First-principles data

[non-SCC DFTB+LJ (tight binding)] C₈H₁₀N₂ (space group P2₁/c, no. 14), under 4 GPa pressure: harmonic mean of the directional hole effective masses = 3.037 m0
[optB86b-vdW] YFeIrSi₂ (space group I4̄m2, no. 119): DOS within ~0.2 eV of E_F = 0.443 states/eV per atom
[GGA-PBEsol] Ag2TiN2 (space group P-3m1): DOS within ~0.2 eV of E_F = 0.246 states/eV per atom, Voigt–Reuss–Hill shear modulus = 46.04 GPa, VRH Young's modulus = 126.5 GPa, C11 = 297.6 GPa, C12 = 116.8 GPa, C13 = 115.6 GPa
[optB88-vdW] C₄H₉N₅ (space group C2/c, no. 15), under biaxial strain of -0.5% in the (001) plane: mean atomic volume = 8.4 Å3/atom [measured: unstrained C4H9N5 (C2/c): volume = 8.69 Å³/atom (150 K, diffraction)]